Computed values

Formula & Symmetry & System & Theory & Remark & Result & measured \\
\hline
Co$_2$Ga$_3$ & P-3m1 & - & DFT (r2SCAN) & - & formation energy from the elements -0.17 eV/atom & - \\
LiPoO$_2$Br (001) surface & P2$_1$/m & t$_{film}$ = 21.5 Å & SG4 & - & E$_{vac}$ − E$_{CBM}$ 3.83 eV & - \\
Fe$_3$Ni$_2$ & Pmna & - & DFT (r2SCAN) & - & formation energy from the elements -0.01 eV/atom & - \\
K$_2$HN$_3$C$_3$O$_3$ & Cmcm & neutral hydrogen self-interstitial (H$_{i}$), 24-atom simulation cell & PBE0 & - & computed largest gap near E$_F$ 3.890 eV; computed HOMO-LUMO gap 2.675 eV; net μ$_{spin}$ per cell 1 μB; largest atomic spin magnetic moment 0.185 μB & undoped K2HN3C3O3 (Cmcm): optical gap 4.94 eV (UV absorption cut-off edge) \\
stannite Cu2ZnGeS4 & I-42m & V substituting for Zn, 1 in 4 & DFT (PBEsol) & doubtful: the moment doesn't fit the electron count, so bands are partly filled on this k-mesh & net μ$_{spin}$ per cell 0.852 μB; largest atomic spin magnetic moment 0.834 μB & - \\
IrB & Pnma & - & HSEsol & - & computed bandgap energy 0.00 eV & - \\
Rh4InSe8 & F-43m & - & OFR2 & - & near-Fermi-level density of states (DOS, window half-width ≈ 0.4 eV) 0.574 states/eV per atom & - \\
TlSe-type InTe & - & iodine substitutional on tellurium (I$_{Te}$), 1 of 16 replaced & hybrid DFT (HSE06) & doubtful & computed HOMO-LUMO gap 0.000 eV; computed largest gap near E$_F$ 0.201 eV & undoped InTe (I4/mcm): band gap 0.22 eV (polycrystal, optical absorption) \\